SrTa2O6 in Pbcn by HSE06 -> phonon thermal conductivity in the direction of highest conductivity at 300 K from HSE06 Boltzmann transport calculations 5.15 W m⁻¹ K⁻¹
monoclinic Zn₅In₂S₈ in P2, temperature: 300 by HSE06 -> phonon thermal conductivity in the direction of highest conductivity at 300 K from HSE06 Boltzmann transport calculations 10.66 W m⁻¹ K⁻¹, orientation-averaged phonon thermal conductivity at 300 K excluding phonon-isotope scattering (BTE with the HSE06 hybrid functional) 9.64 W m⁻¹ K⁻¹, proportion of heat-carrying phonon scattering due to 4-phonon interactions at 300 K (Peierls-Boltzmann equation, HSE06 hybrid functional) 10.0 %, mean free path above which phonons carry half of the heat at 300 K (Boltzmann transport, HSE06) 198.5 nm, lattice contribution to the a-axis thermal conductivity at 300 K (HSE06 + BTE) 9.84 W m⁻¹ K⁻¹, lattice contribution to the thermal conductivity along b at 300 K (Boltzmann transport, HSE06 hybrid functional) 8.03 W m⁻¹ K⁻¹
monoclinic rhodium diarsenide in P2₁/c by HSE06 -> phonon thermal conductivity in the direction of highest conductivity at 300 K from HSE06 Boltzmann transport calculations 35.93 W m⁻¹ K⁻¹
rhombohedral perovskite BiAlO₃ by HSE06 -> phonon thermal conductivity in the direction of highest conductivity at 300 K from HSE06 Boltzmann transport calculations 4.45 W m⁻¹ K⁻¹
monoclinic ZrSi₂O₆ in C2/c, temperature: 300 by HSE06 -> phonon thermal conductivity in the direction of highest conductivity at 300 K from HSE06 Boltzmann transport calculations 12.92 W m⁻¹ K⁻¹, orientation-averaged phonon thermal conductivity at 300 K excluding phonon-isotope scattering (BTE with the HSE06 hybrid functional) 10.08 W m⁻¹ K⁻¹, proportion of heat-carrying phonon scattering due to 4-phonon interactions at 300 K (Peierls-Boltzmann equation, HSE06 hybrid functional) 11.8 %, mean free path above which phonons carry half of the heat at 300 K (Boltzmann transport, HSE06) 47.8 nm, lattice contribution to the a-axis thermal conductivity at 300 K (HSE06 + BTE) 8.78 W m⁻¹ K⁻¹, lattice contribution to the thermal conductivity along b at 300 K (Boltzmann transport, HSE06 hybrid functional) 8.95 W m⁻¹ K⁻¹
cubic silicon nitride by HSE06 -> phonon thermal conductivity in the direction of highest conductivity at 300 K from HSE06 Boltzmann transport calculations 135.34 W m⁻¹ K⁻¹
zinc-blende InSb in F-43m, temperature: 300 by HSE06 -> phonon thermal conductivity in the direction of highest conductivity at 300 K from HSE06 Boltzmann transport calculations 17.11 W m⁻¹ K⁻¹, orientation-averaged phonon thermal conductivity at 300 K excluding phonon-isotope scattering (BTE with the HSE06 hybrid functional) 17.23 W m⁻¹ K⁻¹, proportion of heat-carrying phonon scattering due to 4-phonon interactions at 300 K (Peierls-Boltzmann equation, HSE06 hybrid functional) 18.8 %, mean free path above which phonons carry half of the heat at 300 K (Boltzmann transport, HSE06) 278.4 nm, lattice contribution to the a-axis thermal conductivity at 300 K (HSE06 + BTE) 17.11 W m⁻¹ K⁻¹, lattice contribution to the thermal conductivity along b at 300 K (Boltzmann transport, HSE06 hybrid functional) 17.11 W m⁻¹ K⁻¹ [experimental value: thermal conductivity = 0.16 W/(cm K) (300 K, lattice part, n-type)]
monoclinic BaCuSiTe₃ in Pc, temperature: 300 by HSE06 -> phonon thermal conductivity in the direction of highest conductivity at 300 K from HSE06 Boltzmann transport calculations 0.31 W m⁻¹ K⁻¹, orientation-averaged phonon thermal conductivity at 300 K excluding phonon-isotope scattering (BTE with the HSE06 hybrid functional) 0.29 W m⁻¹ K⁻¹, proportion of heat-carrying phonon scattering due to 4-phonon interactions at 300 K (Peierls-Boltzmann equation, HSE06 hybrid functional) 18.0 %, mean free path above which phonons carry half of the heat at 300 K (Boltzmann transport, HSE06) 13.3 nm, lattice contribution to the a-axis thermal conductivity at 300 K (HSE06 + BTE) 0.31 W m⁻¹ K⁻¹, lattice contribution to the thermal conductivity along b at 300 K (Boltzmann transport, HSE06 hybrid functional) 0.28 W m⁻¹ K⁻¹
trigonal Hf₂(CN₂)N₂ in P3̄m1 by HSE06 -> phonon thermal conductivity in the direction of highest conductivity at 300 K from HSE06 Boltzmann transport calculations 3.44 W m⁻¹ K⁻¹
rhombohedral Mn₂CrSbO₆ in R3, temperature: 300 by HSE06 (remark: without scattering by spins) -> phonon thermal conductivity in the direction of highest conductivity at 300 K from HSE06 Boltzmann transport calculations 10.06 W m⁻¹ K⁻¹, orientation-averaged phonon thermal conductivity at 300 K excluding phonon-isotope scattering (BTE with the HSE06 hybrid functional) 8.86 W m⁻¹ K⁻¹, lattice contribution to the a-axis thermal conductivity at 300 K (HSE06 + BTE) 10.06 W m⁻¹ K⁻¹, lattice contribution to the thermal conductivity along b at 300 K (Boltzmann transport, HSE06 hybrid functional) 10.06 W m⁻¹ K⁻¹, κL,c (300 K, BTE, HSE06) 6.42 W m⁻¹ K⁻¹
monoclinic Cu₂CdSiSe₂S₂ in C2 by HSE06 -> phonon thermal conductivity in the direction of highest conductivity at 300 K from HSE06 Boltzmann transport calculations 3.73 W m⁻¹ K⁻¹
PbNd3O6 in R-3, temperature: 300 by HSE06 -> phonon thermal conductivity in the direction of highest conductivity at 300 K from HSE06 Boltzmann transport calculations 4.22 W m⁻¹ K⁻¹, orientation-averaged phonon thermal conductivity at 300 K excluding phonon-isotope scattering (BTE with the HSE06 hybrid functional) 4.05 W m⁻¹ K⁻¹, proportion of heat-carrying phonon scattering due to 4-phonon interactions at 300 K (Peierls-Boltzmann equation, HSE06 hybrid functional) 8.1 %, mean free path above which phonons carry half of the heat at 300 K (Boltzmann transport, HSE06) 77.7 nm, lattice contribution to the a-axis thermal conductivity at 300 K (HSE06 + BTE) 3.94 W m⁻¹ K⁻¹, lattice contribution to the thermal conductivity along b at 300 K (Boltzmann transport, HSE06 hybrid functional) 3.94 W m⁻¹ K⁻¹
MgHg2Te3 in Imm2, temperature: 300 by HSE06 -> phonon thermal conductivity in the direction of highest conductivity at 300 K from HSE06 Boltzmann transport calculations 1.36 W m⁻¹ K⁻¹, orientation-averaged phonon thermal conductivity at 300 K excluding phonon-isotope scattering (BTE with the HSE06 hybrid functional) 1.23 W m⁻¹ K⁻¹, proportion of heat-carrying phonon scattering due to 4-phonon interactions at 300 K (Peierls-Boltzmann equation, HSE06 hybrid functional) 27.4 %, mean free path above which phonons carry half of the heat at 300 K (Boltzmann transport, HSE06) 91.2 nm, lattice contribution to the a-axis thermal conductivity at 300 K (HSE06 + BTE) 1.36 W m⁻¹ K⁻¹, lattice contribution to the thermal conductivity along b at 300 K (Boltzmann transport, HSE06 hybrid functional) 1.07 W m⁻¹ K⁻¹
orthorhombic Ca₂Y₂O₅ in Cmce, temperature: 300 by HSE06 -> phonon thermal conductivity in the direction of highest conductivity at 300 K from HSE06 Boltzmann transport calculations 3.26 W m⁻¹ K⁻¹, orientation-averaged phonon thermal conductivity at 300 K excluding phonon-isotope scattering (BTE with the HSE06 hybrid functional) 3.06 W m⁻¹ K⁻¹, proportion of heat-carrying phonon scattering due to 4-phonon interactions at 300 K (Peierls-Boltzmann equation, HSE06 hybrid functional) 11.4 %, mean free path above which phonons carry half of the heat at 300 K (Boltzmann transport, HSE06) 9.8 nm, lattice contribution to the a-axis thermal conductivity at 300 K (HSE06 + BTE) 3.23 W m⁻¹ K⁻¹, lattice contribution to the thermal conductivity along b at 300 K (Boltzmann transport, HSE06 hybrid functional) 2.67 W m⁻¹ K⁻¹
zinc-blende cadmium telluride, temperature: 300 by HSE06 -> phonon thermal conductivity in the direction of highest conductivity at 300 K from HSE06 Boltzmann transport calculations 6.80 W m⁻¹ K⁻¹, orientation-averaged phonon thermal conductivity at 300 K excluding phonon-isotope scattering (BTE with the HSE06 hybrid functional) 6.93 W m⁻¹ K⁻¹, proportion of heat-carrying phonon scattering due to 4-phonon interactions at 300 K (Peierls-Boltzmann equation, HSE06 hybrid functional) 23.9 %, mean free path above which phonons carry half of the heat at 300 K (Boltzmann transport, HSE06) 178.6 nm, lattice contribution to the a-axis thermal conductivity at 300 K (HSE06 + BTE) 6.80 W m⁻¹ K⁻¹, lattice contribution to the thermal conductivity along b at 300 K (Boltzmann transport, HSE06 hybrid functional) 6.80 W m⁻¹ K⁻¹ [experimental value: thermal conductivity = 7.5 W/(m K) (300 K)]
trigonal BaMgO₂ in P3₁21 by HSE06 -> phonon thermal conductivity in the direction of highest conductivity at 300 K from HSE06 Boltzmann transport calculations 4.03 W m⁻¹ K⁻¹
monoclinic GePN₃ in P2₁ by HSE06 -> phonon thermal conductivity in the direction of highest conductivity at 300 K from HSE06 Boltzmann transport calculations 65.83 W m⁻¹ K⁻¹
orthorhombic praseodymium gallate in Pnma by HSE06 -> phonon thermal conductivity in the direction of highest conductivity at 300 K from HSE06 Boltzmann transport calculations 6.53 W m⁻¹ K⁻¹
CdSnF6 in R-3 by HSE06 -> phonon thermal conductivity in the direction of highest conductivity at 300 K from HSE06 Boltzmann transport calculations 1.38 W m⁻¹ K⁻¹
La2CuInS5 in Pnma by HSE06 -> phonon thermal conductivity in the direction of highest conductivity at 300 K from HSE06 Boltzmann transport calculations 1.59 W m⁻¹ K⁻¹
3R-CuRhO₂ by HSE06 -> phonon thermal conductivity in the direction of highest conductivity at 300 K from HSE06 Boltzmann transport calculations 114.13 W m⁻¹ K⁻¹
rhombohedral ordered Hg₀.₅Zn₀.₅Se₀.₅S₀.₅ in R3m, temperature: 300 by HSE06 -> phonon thermal conductivity in the direction of highest conductivity at 300 K from HSE06 Boltzmann transport calculations 1.68 W m⁻¹ K⁻¹, orientation-averaged phonon thermal conductivity at 300 K excluding phonon-isotope scattering (BTE with the HSE06 hybrid functional) 1.58 W m⁻¹ K⁻¹, proportion of heat-carrying phonon scattering due to 4-phonon interactions at 300 K (Peierls-Boltzmann equation, HSE06 hybrid functional) 32.0 %, mean free path above which phonons carry half of the heat at 300 K (Boltzmann transport, HSE06) 11.0 nm, lattice contribution to the a-axis thermal conductivity at 300 K (HSE06 + BTE) 1.68 W m⁻¹ K⁻¹, lattice contribution to the thermal conductivity along b at 300 K (Boltzmann transport, HSE06 hybrid functional) 1.68 W m⁻¹ K⁻¹
Al2GeS in I-42d, temperature: 300 by HSE06 -> phonon thermal conductivity in the direction of highest conductivity at 300 K from HSE06 Boltzmann transport calculations 16.48 W m⁻¹ K⁻¹, orientation-averaged phonon thermal conductivity at 300 K excluding phonon-isotope scattering (BTE with the HSE06 hybrid functional) 16.81 W m⁻¹ K⁻¹, proportion of heat-carrying phonon scattering due to 4-phonon interactions at 300 K (Peierls-Boltzmann equation, HSE06 hybrid functional) 7.2 %, mean free path above which phonons carry half of the heat at 300 K (Boltzmann transport, HSE06) 164.0 nm, lattice contribution to the a-axis thermal conductivity at 300 K (HSE06 + BTE) 15.95 W m⁻¹ K⁻¹, lattice contribution to the thermal conductivity along b at 300 K (Boltzmann transport, HSE06 hybrid functional) 15.95 W m⁻¹ K⁻¹
hexagonal Ba₃(BO₃)As in P6₃/mmc, temperature: 300 by HSE06 -> phonon thermal conductivity in the direction of highest conductivity at 300 K from HSE06 Boltzmann transport calculations 1.56 W m⁻¹ K⁻¹, orientation-averaged phonon thermal conductivity at 300 K excluding phonon-isotope scattering (BTE with the HSE06 hybrid functional) 1.46 W m⁻¹ K⁻¹, proportion of heat-carrying phonon scattering due to 4-phonon interactions at 300 K (Peierls-Boltzmann equation, HSE06 hybrid functional) 10.5 %, mean free path above which phonons carry half of the heat at 300 K (Boltzmann transport, HSE06) 21.9 nm, lattice contribution to the a-axis thermal conductivity at 300 K (HSE06 + BTE) 1.56 W m⁻¹ K⁻¹, lattice contribution to the thermal conductivity along b at 300 K (Boltzmann transport, HSE06 hybrid functional) 1.56 W m⁻¹ K⁻¹
Si7C in P-43m by HSE06 -> phonon thermal conductivity in the direction of highest conductivity at 300 K from HSE06 Boltzmann transport calculations 95.39 W m⁻¹ K⁻¹, increase in lattice thermal conductivity on isotopic purification at 300 K (HSE06) 5.4 %
BeCdGe2P4 in I-4 by HSE06 -> phonon thermal conductivity in the direction of highest conductivity at 300 K from HSE06 Boltzmann transport calculations 22.62 W m⁻¹ K⁻¹
triclinic SrGaSbO₅ in P1̄, temperature: 300 by HSE06 -> phonon thermal conductivity in the direction of highest conductivity at 300 K from HSE06 Boltzmann transport calculations 8.34 W m⁻¹ K⁻¹, orientation-averaged phonon thermal conductivity at 300 K excluding phonon-isotope scattering (BTE with the HSE06 hybrid functional) 6.00 W m⁻¹ K⁻¹, proportion of heat-carrying phonon scattering due to 4-phonon interactions at 300 K (Peierls-Boltzmann equation, HSE06 hybrid functional) 8.1 %, mean free path above which phonons carry half of the heat at 300 K (Boltzmann transport, HSE06) 32.5 nm, lattice contribution to the a-axis thermal conductivity at 300 K (HSE06 + BTE) 5.89 W m⁻¹ K⁻¹, lattice contribution to the thermal conductivity along b at 300 K (Boltzmann transport, HSE06 hybrid functional) 4.87 W m⁻¹ K⁻¹
orthorhombic ZnIn₂SnO₆ in Ibca, temperature: 300 by HSE06 -> phonon thermal conductivity in the direction of highest conductivity at 300 K from HSE06 Boltzmann transport calculations 5.34 W m⁻¹ K⁻¹, orientation-averaged phonon thermal conductivity at 300 K excluding phonon-isotope scattering (BTE with the HSE06 hybrid functional) 5.22 W m⁻¹ K⁻¹, proportion of heat-carrying phonon scattering due to 4-phonon interactions at 300 K (Peierls-Boltzmann equation, HSE06 hybrid functional) 7.3 %, mean free path above which phonons carry half of the heat at 300 K (Boltzmann transport, HSE06) 59.9 nm, lattice contribution to the a-axis thermal conductivity at 300 K (HSE06 + BTE) 5.10 W m⁻¹ K⁻¹, lattice contribution to the thermal conductivity along b at 300 K (Boltzmann transport, HSE06 hybrid functional) 5.19 W m⁻¹ K⁻¹
Na2WO4 in Fd-3m by HSE06 -> phonon thermal conductivity in the direction of highest conductivity at 300 K from HSE06 Boltzmann transport calculations 1.74 W m⁻¹ K⁻¹
CaRh2O4 in Pnma by HSE06 -> phonon thermal conductivity in the direction of highest conductivity at 300 K from HSE06 Boltzmann transport calculations 40.61 W m⁻¹ K⁻¹, increase in lattice thermal conductivity on isotopic purification at 300 K (HSE06) 1.31 %
rhombohedral Sr₃GeN₃ in R3̄ by HSE06 -> phonon thermal conductivity in the direction of highest conductivity at 300 K from HSE06 Boltzmann transport calculations 4.89 W m⁻¹ K⁻¹
beta-tin tetraborate, temperature: 300 by HSE06 -> phonon thermal conductivity in the direction of highest conductivity at 300 K from HSE06 Boltzmann transport calculations 8.03 W m⁻¹ K⁻¹, orientation-averaged phonon thermal conductivity at 300 K excluding phonon-isotope scattering (BTE with the HSE06 hybrid functional) 6.97 W m⁻¹ K⁻¹, proportion of heat-carrying phonon scattering due to 4-phonon interactions at 300 K (Peierls-Boltzmann equation, HSE06 hybrid functional) 8.0 %, mean free path above which phonons carry half of the heat at 300 K (Boltzmann transport, HSE06) 6.9 nm, lattice contribution to the a-axis thermal conductivity at 300 K (HSE06 + BTE) 4.25 W m⁻¹ K⁻¹, lattice contribution to the thermal conductivity along b at 300 K (Boltzmann transport, HSE06 hybrid functional) 8.03 W m⁻¹ K⁻¹